First-principles data

When the cesium scandium fluoride Cs3ScF6 in Fm-3m is calculated with r2SCAN meta-GGA, the theoretical lowest direct bandgap is 7.261 eV.
When intermetallic Nb8Ag in I4/mmm is calculated with GFN1-xTB (tight binding), the shear modulus (VRH average) is 33.19 GPa, the polycrystalline Young's modulus (Hill) is 90.57 GPa, the C11 is 132.7 GPa, the C12 is 96.59 GPa, the C13 is 100.5 GPa and the C33 is 141.8 GPa.
We ran GGA-PBEsol on the titanium oxide Ti4O5 in I4/m ((001) in-plane biaxial strain of +1%) and found that its DOS near E_F (about ±0.2 eV) is 0.459 states/eV per atom, its strain-induced change in total energy is 2.941 meV atom⁻¹ and its mean in-plane normal stress in the tension-positive convention is 4.655 GPa.
When intermetallic RhCo6Pt in P-6m2 is calculated with LAK, the total magnetic moment per atom is 1.57 μB per atom.
When Ni2SbAsO8 in Imm2 is calculated with mBEEF, the total magnetic moment per atom is 0.17 μB per atom.
We ran AM05 on Zr2AgAuZn4 in Amm2 (remark: doubtful: it includes the strain energy of another functional's geometry) and found that its heat of formation is -0.29 eV per atom.
We ran HSE06 hybrid DFT on the zinc oxide ZnO in R3m ((10-10) in-plane biaxial strain of -2%) and found that its theoretical lowest direct bandgap is 2.412 eV, its strain-induced change in total energy is 6.290 meV atom⁻¹ and its mean in-plane normal stress in the tension-positive convention is -3.973 GPa. In the lab, unstrained ZnO (adamantine, P63mc) shows a band gap of 3.3 eV (300 K).
We ran r2SCAN meta-GGA on SiC in P-4m2 and found that its a is 2.920 Å, its unit-cell parameter c is 9.911 Å, its calculated density is 3.152 g/cm3 and its mean nearest-neighbour (NN) spacing is 1.799 Å. Experiment gives SiC (6H, P63mc) a density of 3.21 g/cm³.
We ran r2SCAN meta-GGA on SrCaSCl2 in P2/m (remark: doubtful: it includes the strain energy of another functional's geometry) and found that its heat of formation is -2.62 eV per atom.
When Ti4SnS7Se3 in P3m1 (on the lattice of Hf4SnS7Se3) is calculated with vdW-DF-cx, the theoretical lowest direct bandgap is 0.210 eV.
We ran optB88-vdW on C2H4Sb4 in P21/c ((010) in-plane biaxial strain of +2%) and found that its DOS near E_F (about ±0.4 eV) is 0.153 states/eV per atom.
We ran GGA-PBEsol on intermetallic HfMnIrRh in F-43m and found that its C12 is 189.5 GPa, its C44 is 111.5 GPa, its largest single-site spin moment (m_max) is 3.780 μ_B, its polycrystalline Poisson's ratio ν (Hill average) is 0.353, its longitudinal wave speed c_L in a polycrystal is 4.603 km s⁻¹ and its transverse acoustic velocity v_T in polycrystalline form is 2.194 km s⁻¹.
We ran GGA-PBEsol on TiSiO4 in Cmmm (lattice fixed to that of GeSiO4) and found that its min. optical phonon freq. at Γ (imag. as negative) is 113.3 1/cm.
We ran r2SCAN meta-GGA on B5AlN4As2 in R3 and found that its heat of formation is -0.47 eV per atom.
We ran r2SCAN meta-GGA on Ge3Si4C3 in Cm ((100) in-plane biaxial strain of +1%) and found that its a is 18.27 Å, its lattice parameter b is 3.384 Å, its unit-cell parameter c is 4.854 Å, its calculated density is 4.201 g/cm3, its mean nearest-neighbour (NN) spacing is 2.019 Å and its minimum first-shell coordination distance d_min of C is 1.897 Å.
When Ti2S3Se in P3m1 is calculated with vdW-DF-cx, the theoretical band gap is 0.00 eV.
When intermetallic Co7Cu in Fm-3m is calculated with MACE-MPA-0 (machine-learned potential), the shear modulus (VRH average) is 96.37 GPa, the polycrystalline Young's modulus (Hill) is 249.5 GPa, the C11 is 279.4 GPa, the C12 is 163.6 GPa, the C44 is 135.6 GPa and the polycrystalline Poisson's ratio ν (Hill average) is 0.294.
When bcc Cu (2 GPa) is calculated with TM, the V/N is 11.2 Å³/atom. Experiment gives Cu (Fm-3m) at ambient pressure a volume of 11.60 Å³/atom (diffraction).
We ran GGA-PBEsol on a sheet of InSiTe3 (-3% biaxial strain in its plane) (remark: doubtful) and found that its m_e* is 0.31 m₀.
When Sn5SiGe6 in P3m1 (-2% biaxial strain in the (0001) plane) is calculated with MS-B86bl, the DOS near E_F (about ±0.4 eV) is 0.077 states/eV per atom.
When intermetallic Hf5MoCo4 in P4/mmm (+4.5% [100]/[001] shear strain) is calculated with GGA-PBEsol, the DOS near E_F (about ±0.2 eV) is 0.913 states/eV per atom, the spin polarization near the Fermi level is 1.62 %, the largest single-site spin moment (m_max) is 0.619 μ_B, the strain-induced change in total energy is 5.422 meV atom⁻¹ and the shear stress τ is 2.509 GPa.
When the silver gold cadmium oxide Ag3AuCd2O8 in P-1 is calculated with r2SCAN meta-GGA, the V/N is 12.5 Å³/atom.
When Ta7Co6 in R-3m (-0.5% biaxial strain in the (0001) plane) is calculated with SevenNet-l3i5 (machine-learned potential), the strain-induced change in total energy is 0.707 meV atom⁻¹ and the mean in-plane normal stress in the tension-positive convention is -1.569 GPa.
We ran PBE0 on the hafnium zirconium palladium germanide Hf3ZrPd4Ge4 in Pm ((001) in-plane biaxial strain of +0.5%) and found that its strain-induced change in total energy is 0.792 meV atom⁻¹ and its mean in-plane normal stress in the tension-positive convention is 1.487 GPa.